Simulation summary

compound & symmetry & system & theory & remark & result & measured \\
\hline
tetragonal O$_6$PtSr$_2$Ti & I4/m, No. 87 & - & HSE06 & - & theoretical energy gap 2.64 eV & - \\
rhombohedral Co$_3$PdPt & R3m, No. 160 & - & r²SCAN & - & average DOS within approximately ±0.2 eV of the Fermi level 0.799 states/eV per atom; spin polarization ratio near the Fermi energy -64.40 %; modulus of rigidity (Hill average) 91.89 GPa; VRH-averaged elastic modulus E 241.6 GPa; elastic tensor component C$_{11}$ 382.1 GPa; elastic tensor component C$_{12}$ 150.6 GPa & - \\
Ti3SnN & Cmcm & neutral Ti vacancy (15-fold site), 30-atom cell, from the pure elements & HSE06 & doubtful: it includes the strain energy of another functional's geometry & E$_{form}$ 2.50 eV & - \\
tetragonal AsBaHMg & P4/nmm, No. 129 & - & LDA & - & formation enthalpy -0.89 eV/atom & - \\
cubic O$_4$PbW & P2$_1$3, No. 198 & vanadium substituting for W, 1 in every 4 substituted & r²SCAN & - & net magnetic moment of the simulation cell (spin only) 0.999 μ_B; maximum spin magnetic moment on a single atom 0.349 μ_B & - \\
gamma-MoNi$_3$ & - & - & PBEsol & - & cell volume per atom 11.4 Å³/atom & volume = 11.90 Å³/atom (diffraction) \\
hexagonal Pd$_2$SiY (11$\bar{2}$0) surface & P6$_3$/mmc, No. 194 & 10.6 Å thick film & r²SCAN & - & work function 3.99 eV & - \\
Sn5HgSe6 & C2/m & (010) surface, 18.8 Å film & PBEsol & - & mean nearest-neighbour distance 2.828 Å; separation of the film's two opposite outermost atomic planes 16.55 Å; minimum interatomic distance 2.714 Å & - \\
trigonal HfPt$_3$Se$_6$Te$_2$ & P3m1, No. 156 & P substituting for Se (site 2 of 6), 1 in every 18 substituted & r2SCAN+D3(BJ) & - & unit cell dimension a 3.810 Å; unit-cell edge length c 22.01 Å; mean distance between the dopant and its 3 nearest neighbours 2.410 Å; per-atom volume change ΔV/V$_0$ -1.239 % & - \\
In7Te10 & R32 & Cu substituting for In (site 3 of 3), 1 in 14 & PET-OMat-S (machine-learned potential) & - & energy of substitution 0.82 eV & - \\
Mn2Rh6B & Fm-3m & neutral H interstitial, 36-atom cell & HISS & - & average DOS within approximately ±0.4 eV of the Fermi level 0.473 states/eV per atom; spin polarization ratio near the Fermi energy 0.41 %; net magnetic moment of the simulation cell (spin only) 40.06 μ_B & - \\
Zr7TaAu2C4As2 & Cm & far pair & PBEsol & doubtful: the cell, or its vacuum, may be too small for this result & E(pair) − E(isolated defects) 0.012 eV & - \\
Mg2HfIn & P4/mmm & Zr substituting for Hf, 1 in 8 & SevenNet-0 (machine-learned potential) & - & energy of substitution -0.36 eV & - \\
CsRbTl2I4 & P2/m & neutral Rb vacancy, 32-atom cell & r2SCAN+rVV10 & - & theoretical largest energy gap near the Fermi level 3.243 eV; theoretical HOMO-LUMO gap 0.000 eV & - \\
tetragonal CuNi$_4$ (110) surface & I4/m, No. 87 & 11.7 Å thick film & PBEsol & - & specific surface energy 2.85 J m⁻² & - \\
monoclinic ordered BeZnTe$_{1.5}$Se$_{0.5}$ & Pm, No. 6 & - & PBEsol & - & average ε$_∞$ 7.870; direction-averaged n(0) 2.805 & - \\